Crystal	Space group	System	Theory	Remark	Result	experimental value
NiAs-type ScTe	No. 194	-	PET-OMAD-S (machine-learned potential)	-	mean atomic volume 24.5 A^3/atom	-
ScInN2	P4/nmm	2 + 2 superlattice	GGA-PBEsol	-	bulk elastic modulus 194 GPa	-
AgNiSn₂	No. 164	-	GGA-PBEsol	-	elastic constant C13 72.14 GPa; elastic constant C33 147.5 GPa; elastic constant C44 54.70 GPa; direction-averaged ωp 6.442 eV; ħω_p,ab 7.125 eV; c-axis Drude plasma frequency 4.793 eV	-
MoWAl₆	No. 123	-	GGA-PBEsol	-	mean atomic volume 14.9 A^3/atom	-
CrB-type NbB	Cmcm	+0.5% uniaxial strain along [010]	GGA-PBEsol	-	first-shell B bond distance (max.) 1.875 Å; ⟨ε⊥⟩ -0.095 %	-
W₂PdB₂	No. 71	at the lattice parameters of W₂CoB₂	GGA-PBEsol	-	bulk resistivity at room temperature 17.8 μΩ·cm	-
Nb₂ZrTiN₄	No. 99	-	SevenNet-l3i5 (machine-learned potential)	without LO-TO splitting	highest-frequency Γ mode without LO–TO splitting 622 cm^-1	-
wurtzite InN	-	(0001) in-plane biaxial strain of +1.5%	revPBE+D3(BJ)	-	mean atomic volume 16.0 A^3/atom	unstrained InN (P63mc): volume 15.39 Å³/atom (diffraction)
AlInP₂	No. 115	-	PET-OMAD-S (machine-learned potential)	-	bulk elastic modulus 73 GPa	-
PtS	P42/mmc	+1.5% uniaxial strain along [001]	PBEsol+SOC	-	calculated band gap 0.18 eV	unstrained PtS (P42/mmc): optical gap 0.8 eV (298 K)
Al2AsSb	P-4m2	-0.75% biaxial strain in the (001) plane	PBE+D3(BJ)	-	hole eff. mass (directional harmonic avg.) 0.196 m0; E_strained − E_unstrained 0.874 meV per atom; mean in-plane stress σ∥ (positive = tensile) -0.713 GPa	-
Ta₂RuAg	No. 139	-	BLYP	-	mean atomic volume 17.2 A^3/atom	-